{"compound": "BaBeH2F2", "space_group": "Pnma", "method": "r2SCAN", "theoretical density [g/cm^3]": 3.87, "energy above the lowest-energy combination of other phases [meV/atom]": 38, "cohesion energy [eV atom⁻¹]": 4.23}
{"compound": "Mg2TaB4", "space_group": "R-3m, no. 166", "system": "(0001) facet", "method": "r2SCAN", "work function Φ [eV]": 4.43}
{"compound": "PaCl5", "space_group": "C2/c", "method": "r2SCAN+rVV10", "rigidity modulus [GPa]": 8, "Young modulus [GPa]": 20}
{"compound": "Ta3Ru2P2", "space_group": "I4/mmm, no. 139", "system": "nonmagnetic calculation", "method": "r2SCAN", "calculated energy gap [eV]": 0.00}
{"compound": "ZrNbGa4", "space_group": "Cmcm, no. 63", "method": "r2SCAN", "calculated energy gap [eV]": 0.00}
{"compound": "Zn23SiS24", "space_group": "Cm", "method": "r2SCAN", "mean atomic volume [Å3/atom]": 19.8}
{"compound": "Sr4Sm4Ga3AlO16", "space_group": "P-1, no. 2", "method": "r2SCAN", "mean atomic volume [Å3/atom]": 12.8}
{"compound": "PtAg7", "space_group": "Fm-3m, no. 225", "method": "r2SCAN", "magnetic moment [μ_B/atom]": 0.00}
{"compound": "Mg3Zn5Pt4O16", "space_group": "Cm, no. 8", "method": "HSE06", "formation energy [eV atom⁻¹]": -1.40}
{"compound": "HfV2O7", "space_group": "Pa-3", "method": "HSE06", "calculated energy gap [eV]": 4.24}
{"compound": "Ta3NbSi2", "space_group": "Fmm2, no. 42", "system": "(110) facet", "method": "r2SCAN", "work function Φ [eV]": 4.03}
{"compound": "pyrite-type silica", "measured": "SiO2 (phase not stated): band gap 8.95 eV", "method": "PBE0", "calculated energy gap [eV]": 7.40}
{"compound": "m-lanthanum niobate", "measured": "band gap 4.35 eV (monoclinic fergusonite, powder, UV-vis diffuse reflectance)", "method": "HSE06", "calculated minimum direct band gap [eV]": 5.42}
{"compound": "LaYTeO6", "space_group": "P212121, no. 19", "method": "HSE06", "calculated minimum direct band gap [eV]": 5.22}
{"compound": "La2Ni3PdSb4", "space_group": "P-4m2, no. 115", "method": "r2SCAN", "magnetic moment [μ_B/atom]": 0.00}
{"compound": "Mg8Be8Sn16BiP31", "space_group": "P1", "method": "r2SCANh", "calculated Eg^SOC [eV]": 1.62, "theoretical density [g/cm^3]": 3.85, "energy above the lowest-energy combination of other phases [meV/atom]": 48}
{"compound": "BaGdCo3B3F", "space_group": "P4/nmm, no. 129", "method": "a learned potential, on slabs that it relaxed and DFT didn't", "mean surface energy γ of the equilibrium morphology (slabs relaxed by ML force field, not by DFT) [J/m^2]": 0.98, "area fraction of the dominant facet family in the Wulff shape (MLIP-relaxed slabs, no DFT relaxation) [%]": 66, "flatness of the Wulff polyhedron based on surface slabs relaxed only with a machine-learned force field": 4.03, "elongation of the equilibrium crystal shape from slabs relaxed with a machine-learned potential rather than DFT": 1, "sphericity of the equilibrium crystal shape from slabs relaxed with a machine-learning potential rather than DFT": 0.69}
{"compound": "Ca4Bi6O13", "space_group": "Amm2, no. 38", "method": "a calculation of effective masses (r2SCAN on HSE06's structure, without spin-orbit coupling)", "interband spacing to the next-higher band at the electron band edge [eV]": 0.72, "smallest energy separation to the next band among states near the valence band maximum [eV]": 0.21, "minimum eigenvalue of the hole effective-mass tensor [m₀]": 0.88, "effective hole mass mh* along the direction of largest mass [m₀]": 2.88, "absolute VBM offset between spin channels [eV]": 0.00, "splitting between the top two valence bands at the VBM [eV]": 0.28}
{"compound": "Ag8GeS6", "space_group": "Pna21", "system": "(100) surface", "method": "r2SCAN", "surface energy γ [J/m^2]": 0.29}
{"compound": "Be3TeSe2", "space_group": "Imm2", "method": "derived from a search for surface states (r2SCAN+rVV10)", "remark": "may differ on a face or cut of like energy", "semi-local surface gap normalised to the bulk value, Eg,surf/Eg,bulk [%]": 91}
{"compound": "YCoNi3B", "space_group": "P6/mmm, no. 191", "method": "r2SCAN", "mean atomic volume [Å3/atom]": 12.4}
{"compound": "LiHg10MoSe4S8", "space_group": "P1, no. 1", "method": "r2SCAN+rVV10", "magnetic moment [μ_B/atom]": 0.00}
{"compound": "BaPtSe3", "space_group": "Pnma, no. 62", "method": "r2SCAN", "theoretical density [g/cm^3]": 7.38, "energy above the lowest-energy combination of other phases [meV/atom]": 68, "cohesion energy [eV atom⁻¹]": 4.22}
{"compound": "TaVO4", "space_group": "I41md", "method": "HSE06", "calculated minimum direct band gap [eV]": 2.79, "calculated Eg^SOC [eV]": 2.75}
{"compound": "RbCuMo2O8", "space_group": "P-3", "method": "r2SCAN", "mean atomic volume [Å3/atom]": 16.0}
{"compound": "BaIr4Al4", "space_group": "P4/mmm, no. 123", "method": "r2SCAN+rVV10", "mean atomic volume [Å3/atom]": 17.6}
{"compound": "Na4Li3Ba8AgTe8F8", "space_group": "P-42m, no. 111", "method": "r2SCAN+rVV10", "compression modulus [GPa]": 39}
{"compound": "Ni2PtGa3", "space_group": "Cmmm, no. 65", "method": "PBEsol", "rigidity modulus [GPa]": 76, "Young modulus [GPa]": 196}
{"compound": "pyrochroite manganese(II) hydroxide", "system": "scheme: MBD-FI, parts: layers", "method": "HSE06+TS (on r2SCAN+U+rVV10's structures)", "exfoliation energy per unit area (HSE06+TS-vdW) [meV/Å^2]": 46.7}
{"compound": "V4GaC3", "space_group": "P63/mmc, no. 194", "method": "r2SCAN", "formation energy [eV atom⁻¹]": -0.60}
{"compound": "GaAlN2", "space_group": "Pmc21, no. 26", "system": "(010) facet", "method": "r2SCAN+rVV10", "ionization potential (IP) [eV]": 6.04}
{"compound": "KV15F48", "space_group": "P-1, no. 2", "method": "r2SCAN+U", "theoretical density [g/cm^3]": 3.48, "energy above the lowest-energy combination of other phases [meV/atom]": 27}